Simulation summary

In the lab, CsBrO3 (R3m) shows a refractive index of 1.684 (powder, at 589 nm, in the basal plane, grain immersion in white light). Calculations on cesium bromate (R3m, No. 160) with r2SCAN shifted to the HSE06 gap yield a zero-frequency electronic refractive index of 1.73, a high-frequency dielectric constant ε∞ of 3.00, a refractive index at a wavelength of 589 nm of 1.76, a birefringence Δn at long wavelengths of 0.192, a Δn(589 nm) of 0.208 and a V-number of 40.

With r2SCAN+U, we obtain for Li4Ni2OF7 (Cm) a density of states effective mass for electrons of 33 m_e, a conduction-band effective DOS at 300 K of 4.8e+21 cm⁻³, an energy separation to the next conduction band of the same spin of 2.97 eV, a mh of 4.2 m_e, a mh* (DOS) of 5.8 m_e and a valence band effective density of states Nv at 300 K of 3.5e+20 cm⁻³.

Calculations on NbTe5 (Cmcm, No. 63) with r2SCAN+rVV10 yield an average partial charge on niobium by Bader partitioning of 1.27 e and an average partial charge on tellurium by Bader partitioning of -0.25 e.

With r²SCAN, we obtain for NaLaTi2O6 (Pmn21) an electron effective mass m* of 0.91 m_e.